We ran DFT-PBEsol on a (110) slab of AlScGaN3 (space group I4mm) (8.6 Å film) and found that its mean distance to the closest neighbouring atom is 2.033 angstrom, its slab thickness between the outermost nuclei is 6.600 angstrom and its shortest interatomic distance is 1.977 angstrom.

We ran DFT (r2SCAN) on BaPbAlTaO6 (space group F-43m) and found that its m_e* is 0.47 m_0.

When the (001) surface of rock-salt HfN (space group Fm-3m) (13.6 Å film) is calculated with DFT (r2SCAN), the near-Fermi-level density of states (DOS, window half-width ≈ 0.2 eV) is 0.268 states/eV per atom.

When a neutral aluminum-site vacancy (V_Al) (6-fold site) in InGaAl2O6 (space group Cm) (30-atom cell, from the pure elements) is calculated with SevenNet-l3i5 (machine-learned potential), the energy of formation is 11.70 eV.

When a (11-20) slab of Cu2InAlO4 (space group P-3m1) (7.7 Å film) is calculated with DFT-PBEsol, the electron affinity (EA) is 4.16 eV.

We ran PBE+D3(BJ) on a sheet of Re3Se4Cl (space group P-1) (2 layers) and found that its electron affinity (EA) is 5.19 eV.

When MgSiN2 (space group P3m1) is calculated with r2SCAN+D3(BJ)-ATM, the c44 is 64.68 GPa.

When a neutral native oxygen interstitial (O_i) in low cristobalite (SiO2) (24-atom cell) is calculated with DFT-PBEsol, the calculated largest E_g near the Fermi energy is 4.468 eV and the calculated E_gap (HOMO-LUMO) is 4.468 eV. When undoped SiO2 (phase not stated) is measured, the band gap is 9.0 eV (indirect).

When a (10-10) slab of wurtzite MgO (space group P63mc) (14.3 Å film) is calculated with DFT (LDA), the electron affinity (EA) is 2.83 eV. In experiments on MgO (Fm-3m), the electron affinity is 1 eV.

When In3AlSb3P (space group Pmm2) is calculated with DFT-PBE, the crystal density is 4.997 g/cm3, the mean distance to the closest neighbouring atom is 2.665 angstrom, the unit-cell edge length a is 4.459 angstrom, the b-axis length is 9.044 angstrom, the lattice parameter c is 6.326 angstrom and the mean interatomic distance between phosphorus and its 4 nearest neighbouring atoms is 2.574 angstrom.

When AlTaO4 (space group P2/c) is calculated with HSE06@PBE, the calculated E_gap is 5.51 eV.

We ran DFT (LDA) on a (11-20) slab of CdSiNSb (space group P3m1) (5.9 Å film) (remark: doubtful: it includes the strain energy of another functional's geometry) and found that its surface energy γ is 0.57 J/m2.

We ran DFT-PBEsol on a (010) slab of PtNiGe2 (space group P21/m) (3.6 Å film) and found that its near-Fermi-level density of states (DOS, window half-width ≈ 0.2 eV) is 0.496 states/eV per atom.

We ran mBJ on a substitutional cadmium impurity at the aluminum site (Cd_Al) in YAlO3 (space group R-3c) (25% Cd) and found that its M_tot per cell is 1 μB and its maximum local spin moment is 0.162 μB.

When orthorhombic RuB2 is calculated with DFT (r2SCAN), the unit-cell edge length a is 2.871 angstrom, the b-axis length is 4.646 angstrom and the lattice parameter c is 4.040 angstrom. Measurements on it find a = 2.867 Å (Quoted from Roof and Kempter, on the paper's own axes).

When CoSi (space group Pnma) is calculated with DFT-PBEsol, the crystal density is 6.418 g/cm3, the mean distance to the closest neighbouring atom is 2.256 angstrom, the unit-cell edge length a is 5.270 angstrom, the b-axis length is 2.873 angstrom, the lattice parameter c is 5.948 angstrom and the mean interatomic distance between cobalt and its 6 nearest neighbouring atoms is 2.300 angstrom. In experiments on CoSi (FeSi type, P213), the density is 6.571 g/cm³ (X-ray).

We ran DFT-PBE on rock-salt AgCl (space group Fm-3m) and found that its bulk elastic modulus is 42 GPa. Experimentally, it has a bulk modulus of 44.2 GPa (single crystal, 298 K, from single-crystal elastic constants).

We ran DFT-PBEsol on a (10-10) slab of TiMoN2 (space group P-3m1) (9.8 Å film) and found that its work function φ is 4.27 eV.

We ran MACE-MPA-0 (machine-learned potential) on rock-salt SrTe and found that its mean atomic volume is 37.9 Å^3/atom.

When Hg2Mg3S4Se (space group R3m) is calculated with RPBE, the mean atomic volume is 26.6 Å^3/atom.

We ran DFT (r2SCAN) on Au4As5P (space group Cm) and found that its heat of formation is -0.05 eV/atom.

We ran DFT-PBEsol on Sc3AlIn2N6 (space group Pmm2) and found that its directionally averaged hole effective mass (harmonic mean) is 0.512 m_0 and its highest phonon frequency at q = 0 for the cell used in the calculation is 665.6 cm⁻¹.

When NbW3S7Se (space group P3m1) is calculated with r2SCAN+D3(BJ), the near-Fermi-level density of states (DOS, window half-width ≈ 0.4 eV) is 0.203 states/eV per atom.

We ran DFT-PBE on CuCrAsBr (space group R3m) and found that its maximum local spin moment is 2.872 μB.

When Au2TlGa3 (space group Fmm2) is calculated with PBE+D3(BJ), the calculated E_gap is 0.00 eV.

When the (100) surface of beta-Ga2O3 (space group C2/m) (18.2 Å film) is calculated with HSE06@PBE, the ionization potential (IP) is 8.40 eV.

When a substitutional oxygen impurity at the fluorine site (O_F) in InH2F (space group P4/mmm) (1 in 8) is calculated with DFT (LDA), the near-Fermi-level density of states (DOS, window half-width ≈ 0.4 eV) is 0.099 states/eV per atom.

We ran DFT-PBE on a substitutional nitrogen impurity at the oxygen site (N_O) (site 5 of 5) in Ba2TiSnO6 (space group Pmm2) (1 in 24) and found that its substitutional energy is 5.16 eV.

When a neutral native gallium interstitial (Ga_i) in GaAl4P5 (space group Imm2) (30-atom cell) is calculated with PBEsol+D3, the calculated largest E_g near the Fermi energy is 0.714 eV and the calculated E_gap (HOMO-LUMO) is 0.000 eV.

When PbMgSe2 (space group R-3m) is calculated with DFT-PBE, the mean atomic volume is 25.4 Å^3/atom.

When Mo2N (space group R-3m) is calculated with DFT-PBE, the heat of formation is -0.26 eV/atom. As measured, Mo2N (phase not stated) has a formation enthalpy of -19.5 kcal/mol, or -0.282 eV/atom (298.15 K, combustion calorimetry).

We ran DFT-PBE on the (100) surface of Sc5InN6 (space group C2/m) (20.5 Å film) and found that its calculated E_g^dir is 0.240 eV.